Computed values

Task: estimate the HSE06@PBE result for a (100) thin film of ZrO2 (roughly 9 angstroms thick).
Answer: computed minimum direct band gap 4.968 eV

Task: estimate the WC result for the (110) surface of TiAg in P4/nmm (6.0 Å film).
Answer: work function φ 3.8 eV

Task: estimate the GGA-PBE result for sulfur at the nitrogen position in GaN (1/18 substitution).
Answer: unit-cell parameter a 3.265 Å, unit-cell parameter c 5.336 Å, average distance from the impurity site to the 4 nearest atoms 2.302 Å and relative variation of the volume per atom 4.458 %

Q: What does GGA-PBEsol give for a neutral aluminum vacancy (site 4 of 5) in orthorhombic GaAl7N8 in Pmm2 (32-atom simulation cell)?
A: The mean outward NN displacement Δr around the defect is 0.241 Å and the largest displacement magnitude among host-lattice atoms is 0.250 Å.

Q: What does PBE+SOC give for a (100) thin film of NiGe (thickness of about 8 Å, with substitution of the outermost Ge by Si)?
A: The work function φ is 4.6 eV.

Q: What does r²SCAN give for a neutral silicon vacancy (site 5 of 10) in monoclinic SnGeSi14 in Cm (supercell size: 32 atoms, reference: pure elements) (remark: doubtful: it includes the strain energy of another functional's geometry)?
A: The energy of formation is 2.2 eV.

Q: What does HSE06@PBE give for trigonal MgZnSSe(11-20) surface in P3m1 (8.1 Å slab)?
A: The E_vac − E_CBM is 3.3 eV.

Task: estimate the GGA-PBEsol result for tetragonal RbNaF2 in P4/mmm.
Answer: maximum zone-centre vibrational frequency of the computational cell 276.4 cm⁻¹

Q: What does PET-OMat-S (machine-learned potential) give for tetragonal Sr2HfZrO6 in P4/mmm?
A: The stiffness matrix element C44 is 77.10 GPa.

Q: What does PBE+D3(BJ) give for neutral antisite titanium on the hafnium sublattice in trigonal Hf2TiSe6 in P-3m1 (36-atom simulation cell) (remark: doubtful)?
A: The density of states within about 0.4 eV of the Fermi energy is 0.221 states/eV per atom.

Task: estimate the MACE-MPA-0 (machine-learned potential) result for hexagonal Sn3Ge3P7N in P-6.
Answer: isotropic shear modulus μ (Hill approximation) 10.99 GPa, aggregate Young's modulus Y (VRH) 29.27 GPa, stiffness matrix element C11 44.89 GPa, stiffness matrix element C12 18.12 GPa, stiffness matrix element C13 15.95 GPa and stiffness matrix element C33 76.00 GPa

Task: estimate the LDA (VWN) result for rhombohedral InGaSSe in R3m.
Answer: directional harmonic mean hole mass ⟨1/m_h*⟩⁻¹ 0.228 mₑ

Q: What does HSE06+D3(BJ)-ATM give for a 2D sheet of beta-InSe in P63/mmc (N = 3 layers)?
A: The E_vac − E_CBM is 4.4 eV.
Experimentally, InSe (layered, R3m) has an electron affinity of 4.45 eV (few layers).

Task: estimate the r²SCAN result for orthorhombic Pb5S4Se in Immm (remark: doubtful).
Answer: electron band mass 0.17 mₑ

Task: estimate the GGA-PBEsol result for C49 ZrSi2(001) surface (7.3 Å slab).
Answer: mean nearest-neighbour distance 2.511 Å, height difference between the highest and lowest nuclei in the film 5.696 Å and minimum nearest-neighbour distance 2.380 Å

Task: estimate the vdW-DF-cx result for a sheet of La2TeI2 in R-3m (2 layers).
Answer: work function φ 3.8 eV

Task: estimate the revPBE result for wurtzite CdS(11-20) surface (4.2 Å slab) (remark: doubtful: it includes the strain energy of another functional's geometry).
Answer: γ_surf 0.3 J m-2

Task: estimate the PBE+D3(BJ) result for a 2D sheet of monoclinic Sn7ZnO8 in Cm (1-layer) (remark: doubtful).
Answer: electron band mass 2.22 mₑ

Task: estimate the rVV10 result for a neutral interstitial hydrogen atom in trigonal Hf3SSe5 in P3m1 (supercell size: 36 atoms, reference: pure elements) (remark: doubtful: it includes the strain energy of another functional's geometry).
Answer: energy of formation 0.9 eV

Task: estimate the PBE+D3(BJ) result for a 2D sheet of vulcanite (CuTe) (N = 3 layers).
Answer: work function φ 4.3 eV

Task: estimate the SevenNet-0 (machine-learned potential) result for triclinic Ge4SnSiN8 in P1.
Answer: bulk elastic modulus 171 GPa

Q: What does GGA-PBEsol give for a neutral germanium self-interstitial in monoclinic Sn4GeS3Te2 in Cm (supercell size: 30 atoms, reference: pure elements) (remark: doubtful)?
A: The energy of formation is 1.5 eV.

Q: What does PBE+D3(BJ) give for a neutral sulfur vacancy (site 1 of 4) in orthorhombic WMo3S8 in Pmm2 (24-atom simulation cell)?
A: The computed largest energy gap near the Fermi level is 0.260 eV and the computed HOMO-LUMO gap is 0.260 eV.

Task: estimate the GGA-PBEsol result for Ga5P2As3 in Imm2.
Answer: electron band mass 0.06 mₑ

Task: estimate the GGA-PBEsol result for monoclinic BaAg2HfO4(010) surface in C2/m (6.8 Å slab).
Answer: E_vac − E_CBM 2.6 eV

Task: estimate the GGA-PBEsol result for Co2NiAgAl4 in Pmmm.
Answer: density of states within about 0.4 eV of the Fermi energy 0.471 states/eV per atom, spin polarization ratio near the Fermi energy -1.64 % and highest spin moment of any atom 0.497 Bohr magnetons

Q: What does GGA-PBE give for tellurium at the phosphorus position in monoclinic GaInP2 in C2/m (1/18 substitution)?
A: The unit-cell parameter a is 6.622 Å, the unit-cell edge length b is 3.794 Å, the unit-cell parameter c is 6.635 Å, the average distance from the impurity site to the 6 nearest atoms is 2.892 Å and the relative variation of the volume per atom is 2.352 %.

Task: estimate the GGA-PBEsol result for aluminum at the silicon position (site 2 of 2) in 4H-SiC (1/16 substitution).
Answer: computed largest energy gap near the Fermi level 1.917 eV and computed HOMO-LUMO gap 0.000 eV
In experiments on undoped SiC (4H, P63mc), the band gap is 3.23 eV (approximate).

Q: What does GGA-PBEsol give for a (11-20) thin film of GaAlP2 (~8 Å slab cut parallel to the {110} planes of the cubic parent structure)?
A: The E_vac − E_VBM is 5.6 eV.

Q: What does DFT-LDA give for monoclinic Li3Mo2AlO6(100) surface in C2/m (4.5 Å slab)?
A: The density of states within about 0.2 eV of the Fermi energy is 0.713 states/eV per atom.

Task: estimate the HSE06@PBE result for rutile GeO2 in P42/mnm.
Answer: computed E_gap 3.4 eV
In the lab, it shows a band gap of 4.68 eV (rutile, 10 K, optical absorption).

Q: What does HSE06@PBE give for monoclinic PbGeO3(001) surface in C2/m (6.7 Å slab)?
A: The computed E_gap is 3.0 eV.
In experiments on PbGeO3 (phase not stated), the optical gap is 3.94 eV (powder, nanostructure, flower-like microstructures of nanorods 100-300 nm wide, optical absorption edge).